Computed values

* Sr2ZrPt3Sb4 (P-4m2), +1.2% biaxial strain in the (001) plane: TM electronic DOS in a window of about ±0.2 eV centered on the Fermi energy 0.439 states/eV per atom, energy difference ΔE with respect to the unstrained lattice 2.011 meV atom⁻¹, average in-plane normal stress (+ tensile, − compressive) 1.149 GPa
* AgMn2SbTe4 (I-42m): r2SCAN (remark: not the ground state) volumetric mass density 5.133 g/cc, mean NN distance 2.784 Å, a 6.509 Å, c-axis lattice parameter 12.98 Å, ⟨d_NN⟩ (Mn site, 4-fold coordination) 2.748 Å
* BaSrNi2Rh4In8 (#10): HSE06 electronic DOS in a window of about ±0.4 eV centered on the Fermi energy 0.413 states/eV per atom
* NpAu2Ge2 (#139), +0.75% uniaxial strain along [100]: PBEsol (remark: not the ground state) magnetic moment per atom 0.82 μB per atom
* FeNi7B4 (Cmm2): r2SCAN (remark: doubtful: it includes the strain energy of another functional's geometry) formation enthalpy -0.24 eV/atom
* Y2SnTe4 (Cm), at 0.5 GPa: revM06 calculated smallest valence-to-conduction band gap at the same k-point 2.547 eV
* V2CrIr9 (#123): r2SCAN (remark: doubtful: two programs disagree under PBEsol) magnetic moment per atom 0.15 μB per atom
* VSeTe (#164), on the lattice of MoSeTe: r2SCAN+D3(BJ) magnetic moment per atom 0.34 μB per atom
* Hg2PbBi5 (#8): PBEsol ⟨d_NN⟩ (Pb site, 8-fold coordination) 3.351 Å
* IrNi5 (#189), -1.5% biaxial strain in the (0001) plane: HSE06 magnetic moment per atom 0.79 μB per atom
* InPd6Te (#123), +1% uniaxial strain along [110]: optB88-vdW calculated energy band gap 0.00 eV
* chalcopyrite CuAlSe2, -1.5% biaxial strain in the (100) plane: DD-r2SCANH calculated smallest valence-to-conduction band gap at the same k-point 2.419 eV [expt.: unstrained CuAlSe2 (chalcopyrite, I-42d): band gap 2.67 eV]
* Ne (#225): HSEsol (remark: doubtful: the result may owe much to the strain of another method's geometry) calculated energy band gap 14.78 eV [expt.: Ne (Fm-3m): band gap 21.58 eV (at an unstated temperature, by optical transmission, on a film)]
* Hf2Pt3Cu3 (#47): r2SCAN a 3.962 Å, b 4.019 Å, c-axis lattice parameter 7.652 Å, volumetric mass density 15.44 g/cc, mean NN distance 2.749 Å, shortest Pt–X distance (X in the first shell) 2.750 Å
* C8H6N2O2S4 (#2): r2SCAN+D3(BJ) a 4.747 Å, b 5.447 Å, c-axis lattice parameter 10.60 Å, volumetric mass density 1.796 g/cc, mean NN distance 1.294 Å [expt.: a = 4.733, b = 5.627, c = 10.879 Å (single crystal, 298 K, single-crystal X-ray diffraction, on the paper's own axes)]
* Ti2PtAl3 (#194), +2% biaxial strain in the (0001) plane: r2SCAN (remark: doubtful) magnetic moment per atom 0.47 μB per atom
* ordered Zn0.5Hg0.5Se (#115): PBEsol+D3(BJ) elastic tensor component C33 89.33 GPa, elastic tensor component C44 23.46 GPa, ν_VRH 0.400, longitudinal sound speed in the polycrystalline material 3.659 km s⁻¹, isotropic aggregate V_S 1.492 km s⁻¹, θ_D from elastic constants 172.9 K
* CrPt5 (#123), +0.5% biaxial strain in the (001) plane: WC magnetic moment per atom 0.08 μB per atom
* MgCd4Zn2Te7 (#44), +2% uniaxial strain along [100]: HSE06 calculated energy band gap 1.76 eV
* Rb2MgH4 (#139): HSE06 (remark: doubtful: it includes the strain energy of another functional's geometry) formation enthalpy -0.26 eV/atom
* C7F5N (#7): HSE06+D3 V/N 13.3 Å³ per atom [expt.: C7F5N (Cmce): volume 12.91 Å³/atom (180 K, diffraction)]
* ordered BeBr1.5I0.5 (#8), on the lattice of Be2Cl3I: rev-vdW-DF2 calculated energy band gap 4.38 eV
* ordered CdS0.5Te0.5 (#26): r2SCAN calculated energy band gap 1.08 eV
* W3VMn8 (#156), -1.2% biaxial strain in the (0001) plane: PET-MAD-S 1.6 (machine-learned potential) V/N 11.8 Å³ per atom